Tl2MnAs2S5 (Cmce): calculated and measured properties

Volume. Calculations give 25.09 Å³/atom with DFT (r2SCAN). Measurements give 24.29 Å³/atom (diffraction).